| Compound | Space group | Case | Method | Remark | Result | measured |
|---|---|---|---|---|---|---|
| 4H-tin(IV) sulfide | - | - | HSE06+D3 | - | calculated lowest direct bandgap 2.538 eV; median of the optical transition energies 6.754 eV | SnS2 (CdI2 type, P-3m1): smallest direct gap 2.88 eV (single crystal, forbidden direct transitions, optical absorption) |
| HgZn5S5Se | P3m1 | -1.6% uniaxial strain along [0001] | HSE | - | average volume per atom 21.3 Å³/atom | - |
| RbVN2 | Fd-3m | - | r²SCAN | - | average volume per atom 17.6 Å³/atom | - |
| Hg4Se3S | P-1 | - | HSE06+D3(BJ) | doubtful: it includes the strain energy of another functional's geometry | energy relative to the Pm ordering -0.265 meV per atom | - |
| Zn2Hg2SSe3 | P3m1 | - | PBEsol+U | - | average volume per atom 24.3 Å³/atom | - |
| Cd3AsCl3 | Pm | - | PET-OMat-S (machine-learned potential) | - | B0 14 GPa | - |
| Pd5Sn2 | P4/mmm | - | r²SCAN | - | lowest zone-center optical phonon frequency (negative if imaginary) 90.03 1/cm | - |
| Lu6In2N | Fm-3m | on the lattice of Sc6In2N | PET-OMat-S (machine-learned potential) | - | polycrystalline longitudinal elastic wave velocity vl 4.151 km s⁻¹; transverse elastic wave velocity in the polycrystal 2.308 km s⁻¹; ΘD (elastic) 279.5 K | - |
| CoPt3Al12 | P4/mmm | -1.5% biaxial strain in the (001) plane | r²SCAN | - | average volume per atom 14.1 Å³/atom | - |
| potassium peroxide | Cmce | - | GGA-PBEsol | - | hole eff. mass (directional harmonic avg.) 3.760 m_e | - |
| Sb2Se2Te | R3m | - | rVV10 | - | average volume per atom 30.1 Å³/atom | volume 28.79 Å³/atom (diffraction) |
| FeCo2Ni | I-4m2 | - | HSE12 | - | density of electronic states g(E) within roughly 0.2 eV on either side of the Fermi level 0.304 states/eV per atom; near-EF spin polarization -35.32 %; largest atomic spin magnetic moment 3.383 Bohr magnetons | - |
| Ag4Cd2SiGeS8 | Pm | -2% biaxial strain in the (001) plane | r²SCAN | doubtful: two programs disagree under PBEsol | hole eff. mass (directional harmonic avg.) 0.943 m_e | - |
| calcium tin oxide | R-3 | -1.5% biaxial strain in the (0001) plane | HSE | - | calculated energy band gap 5.03 eV | unstrained CaSnO3 (R-3): band gap 4.4 eV (powder, optical absorption) |
| InB4N5 | I-4 | - | GGA-PBEsol | - | lowest zone-center optical phonon frequency (negative if imaginary) 268.3 1/cm; average high-frequency dielectric constant 5.444; mean long-wavelength refractive index 2.333; Δn (ne − no) 0.031 | - |
| C18H8N4Te2 | C2/m | +1% biaxial strain in the (001) plane | r2SCAN+D3(BJ) | - | density of electronic states g(E) within roughly 0.4 eV on either side of the Fermi level 0.128 states/eV per atom; E_strain 0.224 meV per atom; mean in-plane normal stress in the tension-positive convention 0.297 GPa | - |
| Hf2Pd2GaBi | P-4m2 | - | r²SCAN | - | heat of formation -0.60 eV per atom | - |
| Na8SF6 | R-3 | - | r²SCAN | - | heat of formation -2.52 eV per atom | - |
| FeCoPd6 | P4/mmm | at 10 GPa | LDA | - | net spin moment 0.86 μ_B/atom | - |
| TaRhCoPt | Pmmm | -0.5% uniaxial strain along [001] | r2SCAN-L | - | density of electronic states g(E) within roughly 0.2 eV on either side of the Fermi level 0.330 states/eV per atom; average Fermi velocity 3.968 10⁵ m/s; near-EF spin polarization -64.45 %; largest atomic spin magnetic moment 0.901 Bohr magnetons | - |
| In2AlTeSe2 | Cm | -1% biaxial strain in the (001) plane | r2SCAN+D3(BJ) | - | hole eff. mass (directional harmonic avg.) 0.323 m_e; E_strain 1.721 meV per atom; mean in-plane normal stress in the tension-positive convention -0.907 GPa | - |
| Hf4PdPtNi2Si4 | Pm | - | MACE-MPA-0 (machine-learned potential) | - | average volume per atom 17.3 Å³/atom | - |
| Hf5N4 | I4/m | -2.4% biaxial strain in the (110) plane | r²SCAN | - | E_strain 23.55 meV per atom; mean in-plane normal stress in the tension-positive convention -12.39 GPa | - |
| NbRu3O8 | C2/m | +2% biaxial strain in the (001) plane | SevenNet-l3i5 (machine-learned potential) | - | average volume per atom 11.3 Å³/atom | - |
| MoNi7 | P-6m2 | -0.5% biaxial strain in the (0001) plane | HSE | - | density of electronic states g(E) within roughly 0.2 eV on either side of the Fermi level 0.550 states/eV per atom; E_strain 0.735 meV per atom; mean in-plane normal stress in the tension-positive convention -2.160 GPa | - |
| Ra4SrTe5 | R-3m | - | r²SCAN | - | calculated energy band gap 2.18 eV | - |
| Mg2CdZnS4 | Cm | - | GGA-PBEsol | - | hole eff. mass (directional harmonic avg.) 0.458 m_e | - |
| copper(II) molybdate | Cmcm | +1.6% uniaxial strain along [100] | HLE16 | - | net spin moment 0.17 μ_B/atom | - |
| Co4Ni3Ga | I4/mmm | - | GGA-PBEsol | - | average volume per atom 10.7 Å³/atom | - |
| Na2GeN2 | C2/m | - | HSE | - | CBM effective mass 0.33 m_e | - |
| CsInBiH | P3m1 | - | sX-LDA | doubtful: the gap is so narrow that the bands may be crossed or inverted | calculated energy band gap 0.12 eV | - |
| CrCo2Ge | P4/mmm | at 2 GPa | GGA-PBEsol | - | density of electronic states g(E) within roughly 0.2 eV on either side of the Fermi level 0.494 states/eV per atom; average Fermi velocity 2.451 10⁵ m/s; near-EF spin polarization 89.00 %; largest atomic spin magnetic moment 2.060 Bohr magnetons | - |